Computed values

## Ba7Ca2Mn5O20 (R-3m)
r²SCAN+U results
remark: the magnetic order is undecided
maximum local magnetic moment: 2.72 μB
μ_0M_s: 0.02 T
energy by which FM order is favored over the best competing order: -14 meV per magnetic atom

## orthorhombic MnTlBr₃ (No. 63)
r²SCAN+U+rVV10 results
incompressibility: 31 GPa

## tetragonal V₂B (No. 136)
r²SCAN, with independent particles results
film extinction coefficient at 365 nm: 3.24
refractive index n of the film at 365 nm: 3.08

## Sr2CuO2Cl (R-3m)
HSE06+D3 results
volume: 20.5 Å³/atom
experimental value: Sr2CuO2Cl (P3121): volume 21.34 Å³/atom (diffraction)

## BaTiO(BO3)F (P63)
r2SCAN results
magnetization M: 0.00 μB/atom

## tetragonal Ca₃Na₅SbN (No. 99), wavelength: 800, thickness: 10
r2SCAN results
b*: 6
C*: 22
solar-weighted absorptance of a planar surface: 43 %
visible light transmission (VLT) at 10 nm film thickness: 78 %
width of the energy window where the principal components of Re ε differ in sign: 0.00 eV
polarization-dependent reflectance difference (800 nm): 2 points

## orthorhombic Ga₄PbGe₃Sb₄O₂₄ (No. 25)
r2SCAN results
formation energy per atom: -1.71 eV atom⁻¹

## monoclinic AuSr₂O₃ (No. 12)
r²SCAN+rVV10 results
volume: 15.9 Å³/atom

## cubic Pt₃Mg₃Ge₄ (No. 229)
r2SCAN results
volume: 17.9 Å³/atom

## tetragonal AlFe₂MgN₄ (No. 82), (112) surface
r2SCAN results
surface energy per unit area: 1.47 J/m^2

## monoclinic Te₅S (No. 5), (111̄) surface
r²SCAN+rVV10 results
surface energy per unit area: 0.28 J/m^2

## SrGaO3 (Pm-3m)
r²SCAN, at 300 K with vibrations results
r2SCAN volume at 300 K including vibrational effects: 12.09 Å³/atom

## orthorhombic Sn₂MgO₃ (No. 62)
HSE06 results
HSE06 lattice thermal conductivity in the a direction at 300 K from the phonon BTE: 1.63 W/mK
κ_L along b at 300 K (BTE, HSE06): 3.55 W/mK
lattice thermal conductivity along the c axis at 300 K (BTE, HSE06): 1.86 W/mK
κ-weighted median phonon MFP (HSE06, BTE, 300 K): 8.9 nm
isotropic average of κ_l at 300 K in the absence of isotopic disorder (HSE06 Boltzmann transport calculation): 2.37 W/mK
HSE06-BTE ratio of four-phonon to total scattering for heat-conducting modes at T = 300 K: 23.4 %

## orthorhombic In₃HgC₂ (No. 51)
r2SCAN results
majority-minus-minority spin polarisation of the current: 0.00 %
minimum directional plasma frequency: 0.87 eV
intraband plasma frequency maximised over crystal directions: 6.49 eV
resistivity–mean free path product: 18.0 10⁻¹⁶ Ω m²
resistivity times electron mean free path along the axis where the product is smallest: 12.1 10⁻¹⁶ Ω m²
ρλ along the worst axis: 250.3 10⁻¹⁶ Ω m²

## Ti2TaFe2NiAs3 (I-4m2)
r2SCAN results
magnetization M: 0.00 μB/atom

## trigonal CrLaTeO₆ (No. 163)
Boltzmann equation in r²SCAN+U results
relative contribution of phonon coherences to the lattice thermal conductivity at 300 K (BTE, r2SCAN+U): 3.76 %
average phonon linewidth-to-frequency ratio at 300 K from the Boltzmann transport equation with r2SCAN+U: 0.94 %